Calculated properties

PBEsol+D3 run on ordered In₀.₅Ga₀.₅S (space group P6̄m2), under 1.5 GPa finished: average volume per atom = 22.2 A^3/atom
PBEsol run on 15R-ZnS (space group R3m), at 6 GPa finished: a-axis length = 3.702 angstrom, c lattice constant = 45.48 angstrom, crystal density = 4.497 g/cm³, average distance from each atom to its closest neighbor = 2.268 angstrom, smallest first-neighbour distance of sulfur = 2.267 angstrom, maximum first-shell bond length around sulfur = 2.273 angstrom; vs expt.: ZnS (15R, R3m) at ambient pressure: a = 3.82, c = 46.8 Å (hexagonal axes); ZnS (phase not stated) at ambient pressure: density = 4.09 g/cm³ (Irtran 2)
PBE run on L12 Pt₃In (space group Pm3̄m) finished: elastic constant C44 = 85.26 GPa, VRH Poisson's ratio = 0.346, longitudinal sound velocity v_l (polycrystalline) = 4.074 km s⁻¹, S-wave velocity of the polycrystalline material = 1.974 km s⁻¹, Debye temperature from elastic wave velocities = 258.4 K; vs expt.: Debye temperature = 272 K (Cu3Au type, calorimetric, extrapolated to 0 K)
optB88-vdW run on CuSb₂GaTe₅ (space group P3m1), +2.4% isotropic strain within the (0001) plane finished: density of states within about 0.2 eV of the Fermi energy = 0.328 states/eV per atom
r²SCAN run on MgAl₃B₈ (space group Pmmm), +3.6% isotropic strain within the (001) plane finished: average volume per atom = 9.2 A^3/atom
PBEsol run on CdMnTe₂ (space group I4̄2d) (remark: not the ground state) finished: maximum atom-resolved spin moment = 4.230 μB, ΔE relative to R3m = -9.40 meV per atom
PBE run on zinc-blende AlAs finished: static ε_r = 11.6; vs expt.: static permittivity = 10.06 (300 K, derived from the measured refractive index)
PW91 run on PbSnBi₂ (space group P3m1), +1.5% isotropic strain within the (0001) plane finished: density of states within about 0.2 eV of the Fermi energy = 0.290 states/eV per atom
PET-MAD-S 1.6 (machine-learned potential) run on HfTaSi₂ (space group Pmmm) finished: average volume per atom = 16.5 A^3/atom
PBE run on BaSi2 (space group P6/mmm), at 2 GPa finished: average volume per atom = 24.4 A^3/atom; vs expt.: BaSi2 (P6/mmm) at ambient pressure: volume = 26.87 Å³/atom (diffraction)
r²SCAN run on cubic RbGeBr3 (space group Pm-3m) finished: effective mass of electrons = 0.10 mₑ
LDA run on wurtzite GaSb (space group P63mc), +3.38% shear strain between [1-100] and [11-20] finished: lowest optical phonon frequency at Γ (imaginary shown as negative) = 36.62 1/cm